{"compound": "calcite CaCO3", "space_group": "R-3c", "method": "PBEsol", "remark": "without LO-TO splitting", "top zone-centre optical mode [1/cm]": 1432, "lab value": "CaCO3 (calcite, R-3c): highest zone-centre phonon 1440 cm⁻¹ (powder, film, micro-Raman)"}
{"compound": "B2 cobalt aluminide", "space_group": "Pm-3m", "method": "PET-OMAD-S (machine-learned potential)", "remark": "without LO-TO splitting", "top zone-centre optical mode [1/cm]": 336}
{"compound": "rock-salt cadmium(II) oxide", "system": "(111) biaxial strain, ε = -1.5%", "method": "SevenNet-0 (machine-learned potential)", "remark": "without LO-TO splitting", "top zone-centre optical mode [1/cm]": 258, "lab value": "unstrained CdO (rocksalt, Fm-3m): highest zone-centre phonon 262 cm⁻¹ (infrared measurements)"}
{"compound": "TaVC2", "space_group": "P-6m2", "method": "PET-MAD-S 1.6 (machine-learned potential)", "remark": "without LO-TO splitting", "top zone-centre optical mode [1/cm]": 751}
{"compound": "TiTaVC3", "space_group": "I4mm", "method": "PET-OMat-S (machine-learned potential)", "remark": "without LO-TO splitting", "top zone-centre optical mode [1/cm]": 701}
{"compound": "ScRh3B", "space_group": "Pm-3m", "method": "PBEsol", "remark": "without LO-TO splitting", "top zone-centre optical mode [1/cm]": 606}
{"compound": "HfZrC2", "space_group": "P4/mmm", "method": "r2SCAN", "remark": "without LO-TO splitting", "top zone-centre optical mode [1/cm]": 567}
{"compound": "D022 tantalum trialuminide", "system": "(110) biaxial strain, ε = -1.2%", "method": "PBEsol", "remark": "without LO-TO splitting", "top zone-centre optical mode [1/cm]": 382}
{"compound": "potassium fluoride (KF)", "space_group": "Fm-3m", "system": "under an applied pressure of 15 GPa", "method": "PBE", "remark": "without LO-TO splitting", "top zone-centre optical mode [1/cm]": 299, "lab value": "KF (Fm-3m) at ambient pressure: highest zone-centre phonon 185.8 cm⁻¹"}
{"compound": "AlBNSb", "space_group": "R3m", "method": "LDA", "remark": "without LO-TO splitting", "top zone-centre optical mode [1/cm]": 837}
{"compound": "rock-salt magnesium sulphide", "space_group": "Fm-3m", "method": "PBEsol", "remark": "without LO-TO splitting", "top zone-centre optical mode [1/cm]": 243, "lab value": "highest zone-centre phonon 240 cm⁻¹ (infrared spectroscopy)"}
{"compound": "TaVWC2", "space_group": "R3m", "method": "r2SCAN", "remark": "without LO-TO splitting", "top zone-centre optical mode [1/cm]": 682}
{"compound": "CaGaSiH", "space_group": "P3m1", "system": "(0001) biaxial strain, ε = +1.5%", "method": "PBEsol", "remark": "without LO-TO splitting", "top zone-centre optical mode [1/cm]": 1155}
{"compound": "CaCd2Sb2", "space_group": "P-3m1", "method": "PBEsol", "remark": "without LO-TO splitting", "top zone-centre optical mode [1/cm]": 165}
{"compound": "Cd3S2Se", "space_group": "I-4m2", "method": "PBEsol", "remark": "without LO-TO splitting", "top zone-centre optical mode [1/cm]": 280}
{"compound": "YSc2InN4", "space_group": "Cmmm", "method": "PET-OMAD-S+D3(BJ) (machine-learned potential)", "remark": "without LO-TO splitting", "top zone-centre optical mode [1/cm]": 642}
{"compound": "hcp rhenium", "system": "(10-10) biaxial strain, ε = -3%", "method": "EAM (force field)", "remark": "without LO-TO splitting", "top zone-centre optical mode [1/cm]": 276}
{"compound": "LiAlO2", "space_group": "I41/amd", "method": "PBEsol", "remark": "without LO-TO splitting", "top zone-centre optical mode [1/cm]": 633}
{"compound": "tantalum diboride (TaB2)", "space_group": "P6/mmm", "system": "at the lattice parameters of HfB2", "method": "PBEsol", "remark": "without LO-TO splitting", "top zone-centre optical mode [1/cm]": 755}
{"compound": "silicon carbide (SiC)", "space_group": "P-6m2", "system": "(0001) plane strained biaxially by -1.5%, remaining dimensions unchanged", "method": "GFN1-xTB (tight binding)", "remark": "without LO-TO splitting", "top zone-centre optical mode [1/cm]": 973, "lab value": "unstrained SiC (3-layer polytype, F-43m): highest zone-centre phonon 795 cm⁻¹ (Raman)"}
{"compound": "GaYN2", "space_group": "P-4m2", "method": "PBE", "remark": "without LO-TO splitting", "top zone-centre optical mode [1/cm]": 592}
{"compound": "TlBiTe2", "space_group": "R-3m", "method": "PBEsol", "remark": "without LO-TO splitting", "top zone-centre optical mode [1/cm]": 108}
{"compound": "CaMg2Bi2", "space_group": "P-3m1", "system": "under an applied pressure of 1 GPa", "method": "PET-OMAD-S (machine-learned potential)", "remark": "without LO-TO splitting", "top zone-centre optical mode [1/cm]": 237}
{"compound": "hexagonal close-packed magnesium metal", "method": "EAM (force field)", "remark": "without LO-TO splitting", "top zone-centre optical mode [1/cm]": 239, "lab value": "highest zone-centre phonon 7.23 THz (hcp, 290 K, Γ3+ mode, from force-constant fit to measured phonon data)"}